Be3H2F4 in C2 | r2SCAN+rVV10 | magnetic moment 0.00 μB per atom
trigonal CuCoTe2 in No. 164 | DFT-r2SCAN | modulus of elasticity in shear 33.2 GPa | Young's modulus (Y) 87.5 GPa
tetragonal BaLa2In2O7 in No. 136, temperature: 300 | Boltzmann equation in PET-MAD, on a structure that the potential relaxed and DFT didn't | wave-like tunneling fraction of κL at 300 K from the Boltzmann transport equation with a machine learning potential 30.02 % | four-phonon scattering rate normalized to the total rate for heat-carrying phonons at 300 K (BTE with MLP force constants) 4.6 % | thermal-conductivity-weighted median phonon mean free path at 300 K from the BTE with a machine-learning interatomic potential 20.8 nm | phonon thermal conductivity along a at 300 K from the BTE with MLIP force constants 2.28 W m⁻¹ K⁻¹ | lattice thermal conductivity κb at 300 K from BTE calculations with an ML potential 2.28 W m⁻¹ K⁻¹ | κL along c at 300 K (MLIP-BTE) 2.01 W m⁻¹ K⁻¹
orthorhombic PbMg4GeV2O12 in No. 24 | DFT-r2SCAN | formation energy from the elements -2.55 eV atom⁻¹
Pt2TiO6 in P42/mnm, temperature: 300 | Boltzmann equation in r2SCAN+U | Tr(κph)/3 at 300 K from the phonon Boltzmann equation at the r2SCAN+U level 29.86 W m⁻¹ K⁻¹ | lattice thermal conductivity along the least conductive direction at 300 K (BTE, r2SCAN+U) 26.65 W m⁻¹ K⁻¹ | ratio of κph along the most conductive direction to that along the least conductive (300 K, Boltzmann equation, r²SCAN+U) 1.36 | mean phonon Γ/ω at 300 K (r2SCAN+U BTE) 0.77 % | wave-like tunneling fraction of the lattice thermal conductivity at 300 K from the Boltzmann transport equation with r2SCAN+U 1.18 %
monoclinic Sn2As5 in No. 12, temperature: 300 | DFT-HSE06 | largest eigenvalue of the κl tensor at 300 K (HSE06 + BTE) 16.53 W m⁻¹ K⁻¹ | isotropic average of κl at 300 K in the absence of isotopic disorder (HSE06 Boltzmann transport calculation) 7.15 W m⁻¹ K⁻¹ | Γ_4ph/Γ_total of heat-carrying modes (300 K, BTE, HSE06) 10.3 % | phonon MFP at 50% of cumulative κL at 300 K from the HSE06 Boltzmann transport equation 41.6 nm | HSE06 lattice thermal conductivity in the a direction at 300 K from the phonon BTE 2.77 W m⁻¹ K⁻¹ | bb component of the lattice thermal conductivity tensor at 300 K (BTE with HSE06 force constants) 16.53 W m⁻¹ K⁻¹
orthorhombic Mg2HgAs2 in No. 73 | r2SCAN+rVV10 | magnetic moment 0.00 μB per atom
zinc blende InAs | HSEsol (remark: without LO-TO splitting) | highest-frequency Γ mode without LO–TO splitting 219 cm-1; vs experiment: highest zone-centre phonon = 218.7 cm⁻¹ (zinc blende, 300 K, micro-Raman backscattering)
ZnGa2O4 spinel, temperature: 300 | Boltzmann equation in r2SCAN | average lattice thermal conductivity at 300 K from the Boltzmann transport equation with r2SCAN 23.80 W m⁻¹ K⁻¹ | smallest principal value of the lattice thermal conductivity tensor at 300 K calculated with the r²SCAN functional 23.8 W m⁻¹ K⁻¹ | max-to-min anisotropy ratio of the phonon thermal conductivity at 300 K from r²SCAN BTE calculations 1.00 | mean ratio of phonon line width to phonon frequency at 300 K (DFT-BTE, r2SCAN) 1.55 % | relative coherence contribution to the lattice thermal conductivity at 300 K (BTE, r2SCAN) 3.29 %; vs experiment: thermal conductivity = 22.1 W/(m K) (spinel, single crystal, 298 K)
rhombohedral HfTi2Nb4Mo in No. 166 | DFT-r2SCAN | formation energy from the elements 0.00 eV atom⁻¹
Ni3PtZn4 in P4/mmm | DFT-r2SCAN | bulk modulus B0 176 GPa
cubic NiPd3Cu4 in No. 229 | DFT-r2SCAN | maximum local magnetic moment 0.79 μB | μ0M 0.09 T | absolute value of the spin polarization at EF 51 % | FM stabilisation energy against the most favourable competing order 11 meV per magnetic atom
BiMgBeO2(AsO4) in P21/c | MPB, on r2SCAN with the gap of HSE06 | shortest wavelength with anomalous dispersion in a waveguide 630 nm
monoclinic CsTa2RuTe2Se in No. 11 | vdW-DF3-opt2 | mean atomic volume 28.0 A^3/atom
monoclinic Cs7Cu7O12(O2)2 in No. 12, (110) facet | r2SCAN+U | surface energy σ 0.15 J m⁻²
cubic PdGeS in No. 198, temperature: 600, bands: hse06, carriers: holes, doping: 19 | perturbation theory (r2SCAN) | high-frequency dielectric constant used as input to AMSET 24.9